Computed values

Formula; Symmetry; System; Functional; Result; lab value
ordered Ba₀.₅Sr₀.₅HfO₃; P4/mmm, No. 123; -; DFT-r2SCAN; volume 14.1 Å3/atom; -
rocksalt lanthanum monotelluride; -; -; DFT-PBEsol; "c44 7.93 GPa; Poisson's ratio (Voigt–Reuss–Hill average) 0.333; longitudinal sound velocity v_l (polycrystalline) 3.718 km s⁻¹; transverse sound velocity v_t of the polycrystalline aggregate 1.861 km s⁻¹; θ_D^el 194.6 K"; Debye temperature = 175 K (calorimetric, low-temperature specific heat)
GaBSb₂; R3m, No. 160; -; LDA (VWN); density of states N(E) averaged over approximately E_F ± 0.2 eV 0.064 states/eV per atom; -
GeCSi6; Pm; -4.5% biaxial strain in the (001) plane, other dimensions held; DFT-PBE; "nearest-neighbor distance averaged over all atoms 2.105 Å; minimum distance from Ge to its nearest neighbors 2.039 Å; longest center-to-vertex distance in the Ge coordination polyhedron 2.039 Å"; -
LuScO₂Cl₂; P4mm, No. 99; -; PBE+D3(BJ); volume 16.0 Å3/atom; -
ordered ZrGe₀.₅Si₀.₅O₄; I4̄, No. 82; -; HSE06@PBE; calculated minimum direct band gap 6.364 eV; -
Fe₆SnGe₂Si₃; P3m1, No. 156; +3.6% uniaxial deformation along [0001]; DFT-PBE; "density of states N(E) averaged over approximately E_F ± 0.4 eV 0.808 states/eV per atom; degree of spin polarisation around E_F -55.52 %; largest local magnetic moment (spin contribution) 1.294 Bohr magnetons"; -
ZnSiN₂ (zinc silicon nitride); R3̄m, No. 166; -; DFT-PBEsol; "lowest ω_opt(Γ) (< 0 if imaginary) 96.20 cm-1; mean high-frequency relative permittivity 6.739; directionally averaged long-wavelength refractive index 2.596; birefringence Δn (n_e − n_o) 0.160"; ZnSiN2 (Pna21): refractive index = 2.18 (film, at 676.4 nm, in the basal plane, TM guided mode, assumed to be n_y)
wurtzite GaP; P63mc; -; GFN1-xTB (tight binding); "c44 31.51 GPa; Poisson's ratio (Voigt–Reuss–Hill average) 0.264; empirical-model Hv 5.843 GPa; longitudinal sound velocity v_l (polycrystalline) 5.704 km s⁻¹; transverse sound velocity v_t of the polycrystalline aggregate 3.230 km s⁻¹; θ_D^el 378.6 K"; "GaP (F-43m): Poisson's ratio = 0.31 (single crystal), longitudinal speed of sound = 6.32 km/s (298 K), transverse speed of sound = 3.75 km/s; GaP (zincblende, F-43m): Knoop hardness = 9.45 GPa, Debye temperature = 445 K"
NbWMo₂; P2/m, No. 10; (001) plane strained biaxially by +2%; PET-OMat-S (machine-learned potential); "total energy per atom referenced to zero strain 14.07 meV/atom; mean biaxial stress (tension positive) 6.761 GPa"; -
CuAu-ordered In₀.₅Ga₀.₅P; -; (001) plane strained biaxially by +3%; DFT-PBE; "total energy per atom referenced to zero strain 12.44 meV/atom; mean biaxial stress (tension positive) 2.793 GPa"; -
CaMnO₃ (calcium manganate); Pm3̄m, No. 221; -; DFT-r2SCAN; magnetization M 0.00 Bohr magnetons per atom; -
AuAgIn; P6₃/mmc, No. 194; -; LDA (VWN); density of states N(E) averaged over approximately E_F ± 0.2 eV 0.233 states/eV per atom; -
Sr₂PtTeO₆; C2/m, No. 12; -; HSE06@PBE; calculated E_gap 3.85 eV; -
TiMo₃Se₄Te₄; P3m1, No. 156; (0001) plane strained biaxially by -2%; SCAN; calculated E_gap 0.00 eV; -
CdSn3O4; P4mm; -; rev-vdW-DF2; volume 18.0 Å3/atom; -